Q: What does MACE-MPA-0 (machine-learned potential) give for Ta2NbCrV2C4 (Pm) (remark: without LO-TO splitting)?
A: The highest zone-center phonon is 680 cm⁻¹.

Task: estimate the WC result for ordered Mg0.75Zn0.25O (Cmmm) (remark: doubtful: it includes the strain energy of another functional's geometry).
Answer: energy relative to the P4/mmm structure -0.46 meV/atom

Q: What does DFT-PBE give for α-quartz SiO2 (P3221) (-1% biaxial strain in the (0001) plane)?
A: The energy relative to the unstrained cell is 0.984 meV/atom and the mean in-plane stress, positive in tension is -0.793 GPa.

Q: What does DFT (LDA) give for KLi2BN2 (I4/mmm) (+1% biaxial strain in the (110) plane)?
A: The lattice constant a is 3.840 Å, the lattice constant c is 9.083 Å, the density is 2.276 g/cm³, the mean distance to the nearest neighbour is 1.830 Å, the shortest distance from N to its first shell of neighbours is 1.338 Å and the longest distance from N to its first shell of neighbours is 1.338 Å.

Q: What does DFT-PBE give for AgCuNiIn (F-43m)?
A: The volume is 15.5 Å³ per atom.

Q: What does DFT-PBEsol give for Pd2Si (P63/mmc) (at 16 GPa)?
A: The volume is 12.9 Å³ per atom.
Measurements on Pd2Si (P-62m) at ambient pressure find a volume of 13.94 Å³/atom (diffraction).

Q: What does MACE-MPA-0 (machine-learned potential) give for MgZn2O3 (P3m1) (at the lattice parameters of CdZn2O3)?
A: The bulk modulus is 65 GPa.

Task: estimate the DFT-r2SCAN result for BaB2CrO6 (R-3).
Answer: calculated gap between filled and empty bands at the mesh's k-points, which can be wider than the band gap (0 if under 0.1 eV) 0.00 eV

Q: What does PET-OMat-S (machine-learned potential) give for MnFe2Pt3 (P2/m)?
A: The volume is 14.3 Å³ per atom.

Task: estimate the DFT-PBE result for ordered NaBiS1.5Te0.5 (Cm) (-0.8% strain applied along the [100] axis).
Answer: calculated band gap 1.08 eV

Task: estimate the PET-OMat-S (machine-learned potential) result for ordered TiTa0.5Nb0.5B4 (Pmmm).
Answer: volume 8.9 Å³ per atom

Q: What does r2SCAN+rVV10 give for a free-standing 2D crystal of ordered Hf0.5Zr0.5SnSe4?
A: The electron affinity is 5.25 eV.

Task: estimate the GFN1-xTB (tight binding) result for Ru11Rh (Amm2) (+1.2% isotropic strain within the (010) plane).
Answer: volume 14.3 Å³ per atom

Task: estimate the DFT-r2SCAN result for La2YSc3O9 (P3m1).
Answer: hole mass (harmonic mean over directions) 3.974 m_e

Task: estimate the RPBE result for ordered Ba0.5Ca0.5CdSi (Pmm2).
Answer: calculated band gap 0.00 eV

Task: estimate the MACE-MPA-0 (machine-learned potential) result for rock-salt TiC (Fm-3m) (-1% uniaxial strain along [001]).
Answer: energy relative to the unstrained cell 1.870 meV/atom and uniaxial stress, positive in tension -5.987 GPa